{"formula": "ScZr", "sg": "P-6m2", "xc": "PBEsol", "shear elastic modulus [GPa]": 40, "Young's modulus E [GPa]": 103}
{"formula": "Rh₃Te₄", "sg": "C2/m, No. 12", "xc": "r²SCAN", "shear elastic modulus [GPa]": 40, "Young's modulus E [GPa]": 104}
{"formula": "CrAl₂F₉", "sg": "P3̄m1, No. 164", "xc": "r2SCAN+U", "shear elastic modulus [GPa]": 73, "Young's modulus E [GPa]": 185}
{"formula": "Sn₈HfPb₇Te₁₆", "sg": "C2/m, No. 12", "xc": "r2SCAN+rVV10", "shear elastic modulus [GPa]": 17, "Young's modulus E [GPa]": 45}
{"formula": "Be₂ZnS₃", "sg": "Fdd2, No. 43", "xc": "r2SCAN+rVV10", "shear elastic modulus [GPa]": 55, "Young's modulus E [GPa]": 138}
{"formula": "ReGd₂O₅", "sg": "P4/n, No. 85", "xc": "r²SCAN", "shear elastic modulus [GPa]": 67, "Young's modulus E [GPa]": 175}
{"formula": "BiSn₂Ba", "sg": "P4/mmm, No. 123", "xc": "r2SCAN+rVV10", "shear elastic modulus [GPa]": 22, "Young's modulus E [GPa]": 57}
{"formula": "Ni2HfSb", "sg": "P63/mmc", "xc": "r²SCAN", "shear elastic modulus [GPa]": 19, "Young's modulus E [GPa]": 55}
{"formula": "Sc3ZrN4", "sg": "Cmmm", "xc": "PBEsol", "shear elastic modulus [GPa]": 175, "Young's modulus E [GPa]": 417}
{"formula": "α-BaZrP₂O₈", "xc": "r²SCAN", "shear elastic modulus [GPa]": 36, "Young's modulus E [GPa]": 91}
{"formula": "Ir₂MgY₂", "sg": "Immm, No. 71", "xc": "r²SCAN", "shear elastic modulus [GPa]": 37, "Young's modulus E [GPa]": 100}
{"formula": "Gd₄C₂Cl₅", "sg": "Immm, No. 71", "xc": "r²SCAN", "shear elastic modulus [GPa]": 19, "Young's modulus E [GPa]": 50}
{"formula": "Zn₂Pd₂Ba", "sg": "I4/mmm, No. 139", "xc": "r²SCAN", "shear elastic modulus [GPa]": 21, "Young's modulus E [GPa]": 58}
{"formula": "InPtSr", "sg": "Pnma, No. 62", "xc": "r2SCAN+rVV10", "shear elastic modulus [GPa]": 29, "Young's modulus E [GPa]": 78}
{"formula": "HfTi3N2", "sg": "Amm2", "xc": "PBEsol", "shear elastic modulus [GPa]": 118, "Young's modulus E [GPa]": 299}
{"formula": "Sr2CoTeO6", "sg": "P21/c", "xc": "r²SCAN", "shear elastic modulus [GPa]": 56, "Young's modulus E [GPa]": 148}
{"formula": "Hg2Ir2O7", "sg": "Fd-3m", "xc": "r²SCAN", "shear elastic modulus [GPa]": 84, "Young's modulus E [GPa]": 220}
{"formula": "Ir₈Mn", "sg": "I4/mmm, No. 139", "xc": "r²SCAN", "shear elastic modulus [GPa]": 211, "Young's modulus E [GPa]": 522}
{"formula": "La5Te4I", "sg": "R-3m", "xc": "r2SCAN+rVV10", "shear elastic modulus [GPa]": 21, "Young's modulus E [GPa]": 56}
{"formula": "Nd2Co2Al", "sg": "Immm", "xc": "r²SCAN", "shear elastic modulus [GPa]": 24, "Young's modulus E [GPa]": 66}
{"formula": "TlMgF3", "sg": "Pm-3m", "xc": "r2SCAN+rVV10", "shear elastic modulus [GPa]": 45, "Young's modulus E [GPa]": 114}
{"formula": "anti-B-sesquioxide-type magnesium nitride", "xc": "r²SCAN", "shear elastic modulus [GPa]": 76.9, "Young's modulus E [GPa]": 191}
{"formula": "Ho2AlSi2", "sg": "Immm", "xc": "r²SCAN", "shear elastic modulus [GPa]": 66, "Young's modulus E [GPa]": 162}
{"formula": "HgGeTe", "sg": "Pnma, No. 62", "xc": "r2SCAN+rVV10", "shear elastic modulus [GPa]": 17, "Young's modulus E [GPa]": 44}
{"formula": "W7Mo24Pt", "sg": "Fm-3m", "xc": "PBEsol", "shear elastic modulus [GPa]": 128, "Young's modulus E [GPa]": 336}
{"formula": "Sn₄CsS₈", "sg": "R3̄m, No. 166", "xc": "r²SCAN", "shear elastic modulus [GPa]": 10, "Young's modulus E [GPa]": 26}
{"formula": "galaxite (manganese aluminate)", "xc": "r2SCAN+U+rVV10", "shear elastic modulus [GPa]": 84, "Young's modulus E [GPa]": 221, "experiment": "shear modulus 88.7 GPa (single crystal, Brillouin scattering)"}
{"formula": "Pt₃CaLi₂", "sg": "P6/mmm, No. 191", "xc": "r²SCAN", "shear elastic modulus [GPa]": 47, "Young's modulus E [GPa]": 123}
{"formula": "ordered In₀.₅Ga₀.₅AlO₃", "sg": "Pna2₁, No. 33", "xc": "r²SCAN", "shear elastic modulus [GPa]": 59, "Young's modulus E [GPa]": 155}
{"formula": "ZnY₃C₃", "sg": "Pmma, No. 51", "xc": "r2SCAN+rVV10", "shear elastic modulus [GPa]": 52, "Young's modulus E [GPa]": 128}
{"formula": "Hf₆N₅", "sg": "C2/m, No. 12", "xc": "r²SCAN", "shear elastic modulus [GPa]": 136, "Young's modulus E [GPa]": 344}
{"formula": "V₃MgO₆", "sg": "C2/m, No. 12", "xc": "r²SCAN", "shear elastic modulus [GPa]": 91, "Young's modulus E [GPa]": 236}